| Formula | Symmetry | System | Theory | Remark | Result | measured |
|---|---|---|---|---|---|---|
| orthorhombic NiPd7Cu2 | Amm2, orthorhombic | - | r2SCAN | doubtful | energy of mixing from Pd4Cu and Ni4Cu in the I4/mmm structure -2.525 meV/atom | - |
| ScIrCoGa | F-43m | - | PBEsol | - | bulk modulus 188 GPa | - |
| rhombohedral Ca4PdAu2Ag | R-3m, rhombohedral | - | PBEsol | without LO-TO splitting | highest zone-center phonon frequency 211 cm-1 | - |
| tetragonal BeGeSb2 | I-42d, tetragonal | - | HSE06 | - | mean electron effective mass 0.26 m_e | - |
| orthorhombic ScNiP | Pnma, orthorhombic | (001) surface, 3.5 Å thin film | MACE-MPA-0 (machine-learned potential) | - | surface energy 1.67 J/m2 | - |
| cubic Fe7InN2 | Fm-3m, cubic | - | PBEsol+DMFT | - | largest lasting moment of a d shell in the paramagnet 2.802 μB; largest instantaneous moment of a d shell 2.942 μB | - |
| monoclinic Sr2SnO2S2 | C2/m, monoclinic | (010) surface, 9.5 Å thin film | r2SCAN | - | surface energy 0.86 J/m2 | - |
| tetragonal Cu2ZnAsS4 | I-42m, tetragonal | substitutional P on the S site, sublattice concentration 1/16 | r2SCAN | - | substitution energy 0.66 eV | - |
| orthorhombic MoCoNi2Si5 | Imm2, orthorhombic | - | MS1 | doubtful: it includes the strain energy of another functional's geometry | formation energy -0.18 eV/atom | - |
| rhombohedral Ca4IrO6 | R-3c, rhombohedral | substitutional Sr on the Ca site (8-fold site), sublattice concentration 1/16 | HSE06 | - | calculated widest gap near the Fermi level 2.563 eV; calculated gap between filled and empty levels 1.071 eV; net spin moment of the cell 4 μB; largest spin moment on one atom 0.580 μB | - |
| orthorhombic Sb4Se3Te3 | Immm, orthorhombic | - | HISS | - | calculated band gap 0.00 eV | Sb2Se1.5Te1.5 (alloy): optical gap 0.09 eV (optical properties) |
| MgRh2Zn2 | - | thin (100)-oriented layer, thickness: approx. 14 Å, indexing: ordered cell | vdW-DF-cx | - | work function 3.80 eV | - |
| orthorhombic Ta3W2N5 | Amm2, orthorhombic | neutral W monovacancy (site 2 of 2), 50-atom simulation cell | HSE06 | - | density of states within about 0.4 eV of the Fermi level 0.194 states/eV per atom | - |
| hexagonal Sc10Ga3Bi3 | P-62m, hexagonal | neutral interstitial Sc, supercell size: 32 atoms, reference: pure elements | r2SCAN+rVV10 | - | formation energy 2.20 eV | - |
| orthorhombic KRbGeI4 | Cmcm, orthorhombic | - | r2SCAN | - | mean electron effective mass 0.15 m_e | - |
| orthorhombic Nb3As2P | Imm2, orthorhombic | - | MACE-MPA-0 (machine-learned potential) | without LO-TO splitting | highest zone-center phonon frequency 291 cm-1 | - |
| CsRbH2BrCl3 | C2 | - | PBEsol | - | hole mass (harmonic mean over directions) 1.523 m_e; shear modulus (Hill average) 5.50 GPa; Young's modulus (Hill average) 14.39 GPa; highest zone-centre vibration of the computed cell 1260 cm⁻¹; energy of mixing from CsRbH2Cl4 and CsRbH2Br4 in the I422 structure 0.589 meV/atom; Poisson's ratio (Hill average) 0.309 | - |
| tetragonal Sn2TiO4 | P4_2/mbc, tetragonal | substitutional Ir on the Sn site, sublattice concentration 1/8 | HSE06 | - | calculated widest gap near the Fermi level 1.767 eV; calculated gap between filled and empty levels 1.767 eV; net spin moment of the cell 1 μB; largest spin moment on one atom 0.580 μB | undoped Sn2TiO4 (P42/mbc): band gap 1.5 eV (powder, surface photovoltage spectroscopy) |
| monoclinic Y8ZnAl2 | C2/m, monoclinic | (010) surface, 7.6 Å thin film | r2SCAN | - | mean distance to the nearest neighbour 3.039 Å; distance between the film's outermost nuclei 5.460 Å; shortest distance between two atoms 2.892 Å | - |
| wurtzite aluminum arsenide | P6_3mc, hexagonal | (11-20) surface, 6.0 Å thin film | HSE06@PBE | - | electron affinity 4.14 eV | AlAs (F-43m): electron affinity 3.5 eV (approximate value) |
| triclinic Ga3Al3PAs5 | P1, triclinic | neutral interstitial Al, supercell size: 24 atoms, reference: pure elements | AM05 | doubtful: it includes the strain energy of another functional's geometry | formation energy 2.30 eV | - |
| orthorhombic Ga6P2As3Sb | Pmm2, orthorhombic | substitutional In on the Ga site (site 1 of 4), sublattice concentration 1/12 | r2SCAN+SOC | - | substitution energy 0.32 eV | - |
| tetragonal Ca4Au6In2AlGa7 | I-42m, tetragonal | - | PET-OMat-S (machine-learned potential) | - | shear modulus (Hill average) 16.93 GPa; Young's modulus (Hill average) 46.74 GPa; highest zone-centre vibration of the computed cell 239.7 cm⁻¹; energy of mixing from Ca2Au3InGa4 and Ca2Au3InAl4 in the P-4m2 structure -7.671 meV/atom; Poisson's ratio (Hill average) 0.381; longitudinal speed of sound in a polycrystal 3.295 km/s | - |
| monoclinic Rh2ZnB | P2_1/m, monoclinic | neutral B monovacancy, supercell size: 32 atoms, reference: pure elements | r2SCAN+SOC | doubtful: it includes the strain energy of another functional's geometry | formation energy 1.80 eV | - |
| rhombohedral Pb4SnS5 | R-3m, rhombohedral | (11-20) surface, 6.2 Å thin film | PBEsol | - | calculated band gap 0.40 eV | bulk Pb0.8Sn0.2S (alloy, Pnma): band gap 1.22 eV (295 K, diffuse reflectance) |
| Sc3Rh2PdGa3 | P31m | - | vdW-DF3-opt2 | - | density of states within about 0.4 eV of the Fermi level 0.676 states/eV per atom | - |
| rhombohedral KMg2Cd2As3 | R-3m, rhombohedral | (11-20) surface, 11.0 Å thin film | r2SCAN | - | electron affinity 3.48 eV | - |
| monoclinic In5GaAs2Sb4 | C2, monoclinic | (100) surface, 6.7 Å thin film | HSE06 | - | electron affinity 4.27 eV | - |
| YGe | I41/amd | (001) surface, 10.6 Å film | PBEsol | - | density of states within about 0.2 eV of the Fermi level 0.751 states/eV per atom | - |
| triclinic Zn3CdAs4O14 | P1, triclinic | - | MACE-MPA-0 (machine-learned potential) | - | formation energy -1.43 eV/atom | - |
| Co12NiPd3 | P-6m2 | - | PET-OMat-S (machine-learned potential) | - | volume 11.8 Å³/atom | - |
| tetragonal Y2PtNiC | P4/mmm, tetragonal | neutral C monovacancy, supercell size: 30 atoms, reference: pure elements | HSE06 | doubtful: it includes the strain energy of another functional's geometry | formation energy 0.48 eV | - |